First-principles data

Formula	Space group	Case	Method	Result	measured
Ta3WMo2	Amm2	-2.25% uniaxial deformation along [010], cell otherwise fixed	EAM (force field)	strain energy E_s 10.32 meV/atom; uniaxial stress (+ tensile, − compressive) -8.973 GPa	-
15R-SiC	R3m	+0.5% uniaxial strain along [0001]	Vashishta (force field)	volume 10 A^3/atom	unstrained SiC (P3m1): volume 10.34 Å³/atom (diffraction)
ordered RbCl0.8I0.2	P4/mmm	0.5 GPa	PBE+D2	calculated E_gap 4.0 eV	-
PbFCl-type ZrOS	-	-2% [110] uniaxial strain	PET-OMAD-S (machine-learned potential)	volume 13 A^3/atom	unstrained ZrOS (P213): volume 15.40 Å³/atom (diffraction)
CdSnS2	R3m	+1.5% uniaxial deformation along [1-100], cell otherwise fixed	PBE+D3(BJ)	average nearest-neighbor distance 2.550 angstrom; distance from cadmium to the closest atom in its first coordination shell 2.455 angstrom; distance from cadmium to the furthest atom in its first coordination sphere 2.456 angstrom	-
B2 AuZn	Pm-3m	-	WC	enthalpy of formation -0.2 eV per atom	formation enthalpy -0.239 eV/atom (298 K)
Al3B5As8	Cm	(010) biaxial strain, ε = -2%	LDA	near-Fermi-level density of states (DOS, window half-width ≈ 0.4 eV) 0.096 states/eV per atom; strain energy E_s 8.612 meV/atom; average in-plane stress (tensile positive) -4.242 GPa	-
Ga3PAsSb	Imm2	-	PBEsol0	calculated E_gap 1.7 eV	-